Crystal; Symmetry; System; Functional; Remark; Result; experimental value
RuCoGeSi; P4mm; -3% biaxial strain parallel to (110); r2SCAN meta-GGA; -; "electronic DOS in a window of about ±0.2 eV centered on the Fermi energy 0.567 states/eV per atom; mean magnitude of the group velocity on the Fermi surface 2.724 10⁵ m/s; E(ε) − E(0) 34.69 meV atom⁻¹; average in-plane stress (σxx + σyy)/2 (tensile > 0) -15.34 GPa"; -
Hg; P6/mmm; -; PET-OMAD-S (machine-learned potential); doubtful: it relaxed to a cell whose proportions differ from the given one's by over 8%; atomic volume 24 Å³ per atom; Hg (P21/c): volume 45.13 Å³/atom (diffraction)
ordered Mg₀.₅Cd₀.₂₅Zn₀.₂₅O; Cm; -; DFT (PBEsol); doubtful; mh* (harmonic average over directions) 0.707 m_e; -
ordered W₀.₇₅Mo₀.₂₅Se₁.₅Te₀.₅; Pmm2; under uniaxial strain of +1% in the [001] direction; DFT (PBEsol); doubtful: the k-points may have missed a band edge, or a crossing of bands; conduction-band effective mass 0.60 m_e; -
wurtzite CdS; P6₃mc; -; PBE+D3(BJ); -; conduction-band effective mass 0.12 m_e; electron mass 0.21 m_e (hexagonal)
Mg4ZrSnO8; P2/m; +3% biaxial strain in the (001) plane; DFT (PBEsol); -; "E(ε) − E(0) 15.70 meV atom⁻¹; average in-plane stress (σxx + σyy)/2 (tensile > 0) 7.324 GPa"; -
RePbS₂Se₂; P3m1; at 3 gigapascals; DFT (PBEsol); -; computed band gap 0.0 eV; -
BiHgO₂; P4mm; -; revPBE; -; "electronic DOS in a window of about ±0.2 eV centered on the Fermi energy 0.960 states/eV per atom; mean magnitude of the group velocity on the Fermi surface 1.505 10⁵ m/s"; -
CsCl-type ZnAu; -; at 4 gigapascals; DFT (PBEsol); -; "electronic DOS in a window of about ±0.2 eV centered on the Fermi energy 0.228 states/eV per atom; mean magnitude of the group velocity on the Fermi surface 14.85 10⁵ m/s; temperature of fusion (T_fus) 991.7 K"; ZnAu (Pm-3m) at ambient pressure: melting point 760 °C, or 1033 K
Co₃NiSi₈; R3̄m; at 4 gigapascals; LAK; -; electronic DOS in a window of about ±0.4 eV centered on the Fermi energy 0.248 states/eV per atom; -
TiMg₂GeO₆; R3; -; DFT (PBE); -; computed band gap 3.2 eV; -
InNaTe₂; I4/mcm; -; PET-OMat-S (machine-learned potential); -; heat of formation -0.6 eV/atom; -
ordered W₀.₅Mo₀.₅Se₂; P6̄m2; +2.4% biaxial strain parallel to (0001); GW (G0W0 from PBE); doubtful; computed band gap 1.9 eV; W0.5Mo0.5Se2 (monolayer, P63/mmc): optical gap 1.57 eV (monolayer, 300 K, photoluminescence)
spherocobaltite (CoCO₃); -; under uniaxial strain of +3% in the [0001] direction; DFT (PBEsol); -; net magnetization 0.0 μB/atom; -
Sc2GaN3; Immm; -; DFT (PBE); -; low-frequency dielectric constant 122; -
NaCl-type CdSe; -; -; PBE+D3(BJ); -; atomic volume 23 Å³ per atom; CdSe (P63mc): volume 28.05 Å³/atom (diffraction)
SnGe4Si; P3m1; -; PET-OMat-S (machine-learned potential); -; heat of formation 0.1 eV/atom; -
VNbO4; Pmmm; spins alternating (001) planes; DFT (PBE); -; "a-axis lattice constant 2.961 angstrom; unit-cell edge length b 6.693 angstrom; unit cell dimension c 6.776 angstrom; mass per unit volume 5.139 g/cm3; average nearest-neighbor distance ⟨dNN⟩ 1.990 angstrom"; -
Sn5Si3; P-43m; -; GFN1-xTB (tight binding); without LO-TO splitting; highest phonon wavenumber at q = 0 (without LO–TO splitting) 353 cm-1; -
Ca₂Mg₄AsBi₃; P3m1; -; DFT (PBEsol); -; computed Eg^dir 0.467 eV; -
Sn₆V₆Eu; P6/mmm; -; PBE+U; -; maximum local spin moment 6.670 Bohr magnetons; -
TaNb2N3; P-6m2; +1.5% biaxial strain in the (0001) plane; DFT (PBEsol); -; atomic volume 11 Å³ per atom; -
Sn₂Ni₃Ag₂; C2/m; -; DFT (PBEsol); -; "minimum first-shell distance around Ni 2.516 angstrom; longest Ni–neighbour distance in the first coordination sphere 2.677 angstrom"; -
CaGeCO; P3m1; -; DFT (PBEsol); -; atomic volume 17 Å³ per atom; -